First-principles data

compound, symmetry, case, functional, remark, result, expt.
α-tungsten silicide, -, (100) in-plane biaxial strain of -1.5%, PET-OMat-S (machine-learned potential), without LO-TO splitting, highest optical phonon frequency at Γ 456 cm^-1, "WSi2 (I4/mmm): highest zone-centre phonon = 450 cm⁻¹ (film, Raman scattering)"
trigonal GeZn₂O₃, P3m1, -, MACE-MPA-0 (machine-learned potential), without LO-TO splitting, highest optical phonon frequency at Γ 544 cm^-1, -
rhombohedral Pb₂HfTiO₆, R3m, -, PBEsol, -, harmonic average of the effective mass of holes over crystal directions 0.612 m₀; ΔE relative to P4/mmm -30.34 meV atom⁻¹, -
tetragonal Na₂CaOF₂, P4/mmm, "+1% (001) biaxial strain, out-of-plane dimension fixed", PBEsol, -, total (electronic + ionic) dielectric constant 6.2, -